First-principles data

PET-OMat-S (machine-learned potential) run on Sr3As2 (tristrontium diarsenide) (R-3c, No. 167) finished: cell volume per atom = 37.7 Å³/atom
PBEsol run on BaCuPb2 (Cmcm) finished: elastic Debye temperature θD = 171.1 K
PBEsol+DMFT run on VSe (vanadium(II) selenide) (Cmcm, No. 63) finished: largest local d moment surviving at long times in the paramagnet = 2.786 Bohr magnetons, largest instantaneous d-shell magnetic moment = 2.979 Bohr magnetons
LDA run on SnSe2 (tin(IV) selenide) (R-3m, No. 166), in the unit cell of ZrSe2 finished: second-order elastic constant C33 = 27.90 GPa, second-order elastic constant C44 = 8.12 GPa, ν_VRH = 0.287
HSE06 run on BeCaO2 (I-42d, No. 122), (001)-plane biaxial strain: +0.5% finished: onset of the high-absorption region (α ≥ 10/μm) = 7.430 eV, spectral reflectance at 589 nm = 7.836 %, n at 589 nm = 1.778, extinction coefficient κ (λ = 589 nm) = 0.000, n at 193 nm = 2.069, extinction coefficient κ (λ = 193 nm) = 0.000
PBEsol run on PtGe3S4 (Pmmm, No. 47) finished: cell volume per atom = 17.6 Å³/atom
PET-MAD-S 1.6 (machine-learned potential) run on Rb2Sc2As2S (I4/mmm, No. 139) (remark: without LO-TO splitting) finished: highest-frequency Γ mode without LO–TO splitting = 441 cm^-1
HISS run on Co3PtAl2 (Cm, No. 8) finished: density of states within about 0.2 eV of the Fermi energy = 0.237 states/eV per atom, spin polarization near the Fermi level = -5.50 %, largest single-site spin moment (m_max) = 1.925 Bohr magnetons
rMS-RPBEl run on Ba2PdS (R-3m, No. 166) finished: electron band mass = 0.34 mₑ
PBEsol run on In5P3Sb2 (Imm2), +4.5% biaxial strain in the (001) plane, other dimensions held finished: strain energy per atom = 39.29 meV/atom, ⟨σ∥⟩ (tension positive) = 4.408 GPa
PBEsol+SOC run on U2RuGa8 (P4/mmm, No. 123) (remark: not the ground state; doubtful) finished: density of states within about 0.4 eV of the Fermi energy = 1.161 states/eV per atom, largest single-site spin moment (m_max) = 0.994 Bohr magnetons, maximum on-site orbital magnetic moment (absolute value) = 1.161 Bohr magnetons
r²SCAN run on La3Si2C2 (I4/mmm, No. 139) finished: calculated band gap Eg = 0.00 eV
optB88-vdW run on ScInS3 (Cmc2_1, No. 36) (remark: doubtful: it includes the strain energy of another functional's geometry) finished: enthalpy of formation = -1.46 eV per atom
GFN1-xTB (tight binding) run on In6NP4As (P3m1, No. 156) (remark: without LO-TO splitting) finished: highest-frequency Γ mode without LO–TO splitting = 406 cm^-1
GAM run on Co2Pt2Cu3 (R3m) finished: density of states within about 0.2 eV of the Fermi energy = 0.867 states/eV per atom, spin polarization near the Fermi level = -62.23 %, largest single-site spin moment (m_max) = 1.920 Bohr magnetons
HSE06 run on Ag7Al (I4/mmm) finished: calculated band gap Eg = 0.00 eV
PBEsol run on LiRhS2 (R-3m, No. 166) (remark: without LO-TO splitting) finished: highest-frequency Γ mode without LO–TO splitting = 320 cm^-1
SOGGA run on PtS (platinum monosulfide) (F-43m, No. 216) finished: enthalpy of formation = 0.03 eV per atom [experimental value: PtS (cooperite, P42/mmc): formation enthalpy = -82.4 kJ/mol (298.15 K)]
r2SCAN+rVV10 run on LiFeBr2I2 (C2) (remark: doubtful) finished: hole effective mass mh* harmonically averaged over directions = 2.953 mₑ
LDA run on ScInCS (P2/m) (remark: doubtful: it includes the strain energy of another functional's geometry) finished: enthalpy of formation = -0.51 eV per atom
HSE06@PBE run on HfZr3S8 (C2/m, No. 12), applied [010]–[100] shear of +5.4% finished: calculated Eg^dir = 1.936 eV
PBEsol run on Na2CrO4 (disodium chromate) (R-3, No. 148), under biaxial strain of +1% in the (0001) plane, other dimensions fixed finished: strain energy per atom = 0.600 meV/atom, ⟨σ∥⟩ (tension positive) = 0.613 GPa
PBEsol run on Cd5ZnS5Te (P3m1) finished: G_VRH = 16.22 GPa, Hill-averaged Young's modulus = 44.50 GPa, second-order elastic constant C11 = 78.08 GPa, second-order elastic constant C12 = 47.87 GPa, second-order elastic constant C13 = 42.58 GPa, second-order elastic constant C33 = 99.38 GPa
LDA run on Ti3S2SeTe3 (R3, No. 146), in the unit cell of Hf3S2SeTe3 (remark: doubtful: the gap is so narrow that the bands may be crossed or inverted) finished: calculated Eg^dir = 0.327 eV
r²SCAN run on SrBaHfVO6 (F-43m, No. 216) finished: density of states within about 0.2 eV of the Fermi energy = 0.354 states/eV per atom, spin polarization near the Fermi level = 100 %, largest single-site spin moment (m_max) = 1.001 Bohr magnetons
rVV10 run on C10H10Cl4N2Pt (C2/m, No. 12), external pressure of 6 GPa (remark: without LO-TO splitting) finished: highest-frequency Γ mode without LO–TO splitting = 3198 cm^-1
r²SCAN run on AuCu2Al (P4/mmm, No. 123), in the unit cell of PdCu2Al finished: mean NN distance = 2.583 Å, mean bond length between the Au site and its 12 nearest neighbours = 2.636 Å
SevenNet-0 (machine-learned potential) run on CePtPO (P4/nmm, No. 129) (remark: without LO-TO splitting) finished: highest-frequency Γ mode without LO–TO splitting = 396 cm^-1
MACE-MPA-0 (machine-learned potential) run on MoPd5 (Cmmm) finished: bulk modulus B = 184 GPa
r2SCAN+D3(BJ) run on C7H7NO2S4 (P2_1/c, No. 14), external pressure of 3 GPa finished: electron band mass = 3.33 mₑ
GAM run on C18H4I4N4S4 (P-1, No. 2) finished: calculated band gap Eg = 1.46 eV
PBEsol run on Ge2N2O (Cmc2_1, No. 36), uniaxial strain ∥ [100]: +1.5% finished: cell volume per atom = 14.1 Å³/atom [experimental value: unstrained Ge2N2O (Cmc21): volume = 13.68 Å³/atom (diffraction)]